Task: estimate the r2SCAN0 result for NaBe4As3 (P4/mmm).
Answer: calculated E_g (direct) 2.521 eV

Task: estimate the r2SCANh result for K5H4F (Immm).
Answer: calculated E_g (direct) 4.818 eV

Q: What does DFT (PBEsol) give for GaAl3SbAs3 (R3m)?
A: The calculated E_g (direct) is 0.608 eV.

Task: estimate the HSE06 hybrid DFT result for calcium indium oxide (CaIn₂O₄) (Fd3̄m) (-3.6% biaxial strain in (001), no Poisson relaxation).
Answer: calculated E_g (direct) 3.951 eV, elastic strain energy 35.99 meV per atom and average in-plane stress (σ_xx + σ_yy)/2 (tensile > 0) -12.07 GPa
Experiment gives unstrained CaIn2O4 (orthorhombic, Pnma) a band gap of 3.88 eV (powder, diffuse reflectance).

Q: What does TASK give for Al3BP4 (Amm2)?
A: The calculated E_g (direct) is 1.645 eV.

Task: estimate the SOGGA result for ordered PbS₀.₄Se₀.₂Te₀.₄ (C2/m).
Answer: calculated E_g (direct) 0.472 eV

Q: What does WC give for calcium magnesium telluride (Ca₂MgTe₃) (P3̄m1)?
A: The calculated E_g (direct) is 2.398 eV.

Task: estimate the HSE06 hybrid DFT result for Ge₅Si (P3̄m1).
Answer: calculated E_g (direct) 0.590 eV

Task: estimate the DFT (PBEsol) result for potassium silver fluoride (KAgF₂) (P6₃/mmc).
Answer: calculated E_g (direct) 1.949 eV

Q: What does HSE06 hybrid DFT give for CaMg₂As₂O₈ (P3̄) (cell parameters taken from CaMg₂P₂O₈)?
A: The calculated E_g (direct) is 6.080 eV.

Q: What does mTASK give for ordered CsK₁.₅Na₀.₅H₂F (C2) (+1% isotropic strain within the (001) plane)?
A: The calculated E_g (direct) is 7.380 eV.

Q: What does AM05 give for CsRb₂At₃ (P3̄m1) (+0.5% isotropic strain within the (0001) plane)?
A: The calculated E_g (direct) is 3.088 eV.

Q: What does evGW@r2SCAN give for MgGaAlSeSTe₂ (P1) (+1% isotropic strain within the (010) plane)?
A: The calculated E_g (direct) is 3.566 eV.

Q: What does HSE06 hybrid DFT give for chalcopyrite ZnGeAs₂ (I4̄2d) (-3% [100] uniaxial strain)?
A: The calculated E_g (direct) is 0.954 eV, the elastic strain energy is 4.977 meV per atom and the uniaxial stress (tension positive) is -2.268 GPa.
In the lab, unstrained ZnGeAs2 (I-42d) shows a band gap of 1.15 eV.

Task: estimate the HSE06 hybrid DFT result for lead magnesium sulfide (Pb₂MgS₃) (P3̄m1).
Answer: calculated E_g (direct) 1.382 eV

Q: What does HSEsol give for Ba2AgO2Cl (R-3m)?
A: The calculated E_g (direct) is 3.982 eV.

Q: What does DD-r2SCANH give for CClF₃ (Cmc2₁)?
A: The calculated E_g (direct) is 12.33 eV.

Q: What does PBEsol+D3(BJ) give for ordered Mg₀.₅Zn₀.₅O (P6̄m2) (P = 2 GPa)?
A: The calculated E_g (direct) is 2.034 eV.
Experiment gives Mg0.5Zn0.5O (alloy, P63mc) a band gap of 4.5 eV (film).

Task: estimate the r2SCAN0 result for ordered KNaSe₀.₅Te₀.₅ (P4mm).
Answer: calculated E_g (direct) 3.757 eV

Task: estimate the RS-DDH result for tin sulfide (SnS) (Pnma) (+2.4% [001] uniaxial strain).
Answer: calculated E_g (direct) 0.997 eV
As measured, unstrained SnS (alpha-SnS, orthorhombic Pnma) has a smallest direct gap of 1.3 eV (single crystal, 300 K, spectroscopic ellipsometry).

Q: What does DFT (PBEsol) give for antiperovskite Mg₃NBi (P = 20 GPa)?
A: The calculated E_g (direct) is 0.906 eV.

Q: What does HSE12s give for ordered CaSe₀.₂₅Te₀.₇₅ (Cmmm) (+3% [010] uniaxial strain)?
A: The calculated E_g (direct) is 2.409 eV.

Task: estimate the HSE06 hybrid DFT result for CaBiAsO₆ (P312) (+0.5% isotropic strain within the (112̄0) plane).
Answer: calculated E_g (direct) 3.396 eV

Q: What does DSH give for lithium tin oxide (Li₂SnO₃) (Cmmm) (ε = +2.4% along [100], all other strain components zero)?
A: The calculated E_g (direct) is 5.848 eV.